Calculated properties

With PBEsol, we obtain for trigonal Al$_{5}$Pt$_{2}$Rh (P3m1) a density of states within about 0.2 eV of the Fermi level of 0.431 states/eV per atom.
Calculations on tetragonal Cu$_{3}$NbV$_{2}$ (P4/mmm) with HSE06 (remark: without LO-TO splitting) yield a highest zone-center phonon frequency of 271 cm⁻¹.
With HSE06, we obtain for cubic barium hexafluorozirconate (BaZrF$_{6}$) (Fm-3m) (biaxially strained by -0.75% in the (110) plane) an onset of strong absorption (10 per μm) of 9.719 eV, a reflectance at 589 nm of 2.108 %, a refractive index at 589 nm of 1.340, an extinction coefficient at 589 nm of 0.000, a refractive index at 193 nm of 1.413 and an extinction coefficient at 193 nm of 0.000.
Calculations on YTiZrIr2 (I-4m2) with r2SCAN yield a volume of 20.7 Å³ per atom.
Calculations on trigonal AlGaInN$_{3}$ (P3m1) with PET-MAD-S 1.6 (machine-learned potential) yield a formation energy of -0.71 eV per atom.
With PBEsol+SOC, we obtain for tetragonal iron digermanide (FeGe$_{2}$) (I4/mcm) a density of states within about 0.2 eV of the Fermi level of 0.500 states/eV per atom, a largest spin moment on one atom of 1.337 μB and a largest orbital moment on one atom, in size of 0.022 μB. Measurements on it find an ordered moment of 1 μB (for Fe, 4.2 K, approximate).
Calculations on Pd6PTe2 (I4mm) with PET-MAD-S 1.6 (machine-learned potential) yield a formation energy of -0.26 eV per atom.
With r2SCAN, we obtain for Fe4CoNi15 (P4/mmm) (-1% uniaxial strain along [110]) a density of states within about 0.4 eV of the Fermi level of 0.706 states/eV per atom, a spin polarisation near the Fermi level of -59.95 %, a largest spin moment on one atom of 3.210 μB, an energy relative to the unstrained cell of 1.074 meV/atom and a uniaxial stress, positive in tension of -3.309 GPa.
With r2SCAN, we obtain for rhombohedral CdF$_{6}$Mo (R-3) (biaxially strained by +0.8% in the (0001) plane) a net magnetic moment of 0.25 μB per atom.
Calculations on CaOF (C2/m) with HSEsol+SOC yield a bulk modulus of 97 GPa.
With MACE-MPA-0 (machine-learned potential), we obtain for rhombohedral AgAlBa$_{2}$ (R3m) an elastic constant C44 of 4.43 GPa, a Poisson's ratio (Hill average) of 0.290, a longitudinal speed of sound in a polycrystal of 2.440 km/s, a transverse speed of sound in a polycrystal of 1.327 km/s and an elastic Debye temperature of 124.8 K.
With HSE06, we obtain for vacancy-ordered double perovskite cesium tellurium bromide (uniaxially strained by +1.5% along [001], zero transverse strain) (remark: doubtful) a hole mass (harmonic mean over directions) of 1.853 m_e.
With HSE06, we obtain for orthorhombic calcium scandate (CaSc$_{2}$O$_{4}$) (Pnma) ([010] axis strained uniaxially by +1.5%) a theoretical band gap of 5.22 eV.
Calculations on cubic AlMnNbRh (F-43m) with r2SCAN yield a formation energy of -0.49 eV per atom.
With r2SCAN, we obtain for orthorhombic Ag$_{2}$AuPd$_{4}$ (Immm) a density of 12.51 g/cm³, a mean distance to the nearest neighbour of 2.791 Å, a lattice constant a of 2.802 Å, a lattice constant b of 4.012 Å, a lattice constant c of 19.79 Å and a mean distance from the Au site to its 12 nearest neighbours of 2.829 Å.
Calculations on La3Al15Hf5O37 (Cc) with HSE06 yield a density of 5.787 g/cm³, a mean distance to the nearest neighbour of 1.858 Å, a lattice constant a of 23.04 Å, a lattice constant b of 11.59 Å, a lattice constant c of 9.989 Å and a β of the conventional cell of 97.23 °.
With HSE06, we obtain for orthorhombic GaMoPt (Cmmm) ([100] axis strained uniaxially by +1%) (remark: doubtful: it relaxed to a cell whose proportions differ from the given one's by over 8%) a volume of 15.2 Å³ per atom.
Calculations on trigonal silver gallium sulfide (AgGaS$_{2}$) (P3m1) ([11-20] axis strained uniaxially by +3%) with HISS yield a theoretical smallest direct gap of 2.175 eV and a hole mass (harmonic mean over directions) of 0.571 m_e. When unstrained AgGaS2 (I-42d) is measured, the band gap is 2.7 eV (77 K, photoluminescence excitation).
Calculations on cubic ClCs$_{3}$O$_{4}$S (P-43m) with r2SCAN+rVV10 yield a formation energy of -2.03 eV per atom.
With r2SCAN, we obtain for hexagonal CuLu$_{3}$Se$_{7}$Sn (P6$_{3}$) a volume of 23.7 Å³ per atom.
Calculations on tetragonal O$_{12}$Sr$_{4}$TiZr$_{3}$ (P4/mmm) (at 2 GPa) with PBEsol yield a mean electron effective mass of 0.68 electron masses.
With BEEF-vdW, we obtain for tetragonal Al$_{3}$Ru$_{4}$Ti (P4/mmm) (remark: doubtful: it includes the strain energy of another functional's geometry) an energy relative to the I4/mmm order of 4.638 meV/atom.
Calculations on SrTaNO2 (P4mm) with SevenNet-l3i5 (machine-learned potential) (remark: without LO-TO splitting) yield a highest zone-center phonon frequency of 698 cm⁻¹.
With MACE-MPA-0+D3(BJ) (machine-learned potential), we obtain for monoclinic AlPSe (P2$_{1}$/m) a volume of 23.6 Å³ per atom.